Simulation summary

According to DFT (LDA), RuZrSi [No. 44] (remark: doubtful: it includes the strain energy of another functional's geometry) has an E − E(Pnma) of 247.0 meV/atom.

According to DFT-PBEsol, BiSrCs [No. 129] (under 3 GPa) has a second-order elastic constant C13 of 21.15 GPa, a second-order elastic constant C33 of 41.36 GPa, a second-order elastic constant C44 of 1.53 GPa and a ν (Hill average) of 0.402.

At the r2SCAN+D3(BJ) level, N [No. 71] (under 3 GPa) (remark: doubtful) shows a directionally averaged hole effective mass (harmonic mean) of 3.339 m_e.

At the DFT-PBEsol level, PbAu₂ [No. 225] shows an enthalpy of formation of 0.22 eV per atom. Experimentally, PbAu2 (Fd-3m) has a formation enthalpy of -9.3 kJ/mol (298 K, drop solution calorimetry in liquid lead).

At the hybrid DFT (HSE06) level, Cu₃AsS₃Se [No. 39] (remark: doubtful: it includes the strain energy of another functional's geometry) shows an E − E(Cm ordering) of 0.936 meV/atom.

According to DFT (r2SCAN), TiRuAl [Amm2] (+3% uniaxial strain along [001]) has an average volume per atom of 15.5 Å3/atom.

According to r2SCAN+D3(BJ), Ga₃AlTeSeS₂ [No. 1] (P1 chemical order, 50% hetero-pairs) has an average electron effective mass of 0.39 m_e.

According to DFT (r2SCAN), Cu₅Ni₄ [No. 139] has an enthalpy of formation of 0.05 eV per atom.

At the hybrid DFT (HSE06) level, AgLaSeSO₈ [No. 156] ((0001) plane strained biaxially by +2.4%) shows a cell length a of 5.504 angstrom, a c lattice constant of 7.491 angstrom, a ρ of 4.105 g cm⁻³, a mean nearest-neighbor separation of 1.714 angstrom, a minimum first-shell distance around S of 1.468 angstrom and a longest S–neighbour distance in the first coordination sphere of 1.473 angstrom.

At the DFT-PBEsol level, Pt₆CrP [No. 123] shows a ρ of 17.80 g cm⁻³, a mean nearest-neighbor separation of 2.734 angstrom, a cell length a of 3.866 angstrom, a c lattice constant of 7.823 angstrom and an average of the 12 shortest interatomic distances from the P site of 2.753 angstrom.

At the DFT-PBEsol level, Fe₃GeN [No. 63] shows a ρ of 8.260 g cm⁻³, a mean nearest-neighbor separation of 1.986 angstrom, a cell length a of 2.761 angstrom, a unit-cell edge length b of 9.898 angstrom, a c lattice constant of 7.479 angstrom and an average of the 2 shortest interatomic distances from the Fe site of 1.889 angstrom.

At the vdW-DF2 level, Cu₄P₂BrCl [No. 82] shows an electronic DOS in a window of about ±0.2 eV centered on the Fermi energy of 0.424 states/eV per atom.

At the DFT-PBEsol level, CaCu5-type Co₅Y shows a cell length a of 4.829 angstrom, a c lattice constant of 3.893 angstrom, a ρ of 8.100 g cm⁻³ and a mean nearest-neighbor separation of 2.460 angstrom. As measured, it has a = 4.941, c = 3.971 Å and a density of 7.59 g/cm³ (hexagonal).

According to SCAN, B₄NPAs₂ [No. 115] has an enthalpy of formation of -0.08 eV per atom.

At the DFT (r2SCAN) level, YbGaO3 [Pnma] shows an average volume per atom of 10.8 Å3/atom.

According to DFT-PBEsol, Ni₂LaC₄ [No. 141] (same cell size and shape as LaNi₂O₄) has an electronic DOS in a window of about ±0.4 eV centered on the Fermi energy of 0.258 states/eV per atom.

According to DFT-PBEsol, Al₃NiRhPt [No. 99] (+1.2% strain applied along the [110] axis) has an electronic DOS in a window of about ±0.2 eV centered on the Fermi energy of 0.401 states/eV per atom.

According to DFT-PBEsol, cubic Fe₃O₄ (+1% strain applied along the [110] axis) has an electronic DOS in a window of about ±0.4 eV centered on the Fermi energy of 0.508 states/eV per atom, a near-E_F spin polarization of -67.54 %, a maximum atom-resolved spin moment of 3.495 μB, an E_strained − E_unstrained of 0.465 meV/atom and a uniaxial stress σ (positive in tension) of 1.572 GPa. Measurements on unstrained Fe3O4 (Fd-3m) find an ordered moment of 3.7 μB (powder, for Fe, 298 K, B (octahedral) site, room temperature uncertain).

According to mBEEF, Cu₂Te [No. 63] ((010) plane strained biaxially by +2%) has a calculated band gap of 0.00 eV. In experiments on unstrained Cu2Te (phase not stated), the optical gap is 1.04 eV (approximate, optical).

According to rev-vdW-DF2, BaAs2O4 [R-3m] has an average volume per atom of 17.0 Å3/atom.

At the HSE06+D3(BJ) level, CF₂O₃S₂ [No. 152] shows a calculated direct band gap of 4.203 eV.

At the EAM (force field) level, Pt₄Pd [No. 12] (-0.5% strain applied along the [010] axis) shows an E_strained − E_unstrained of 0.241 meV/atom and a uniaxial stress σ (positive in tension) of -1.004 GPa.

According to DFT (r2SCAN), Ga₁₀Cu₃FeBa₂ [No. 8] (under 5 GPa) has an electronic DOS in a window of about ±0.4 eV centered on the Fermi energy of 0.343 states/eV per atom.

According to SevenNet-l3i5 (machine-learned potential), Nb₇Ta₃ [No. 12] has an average volume per atom of 18.3 Å3/atom.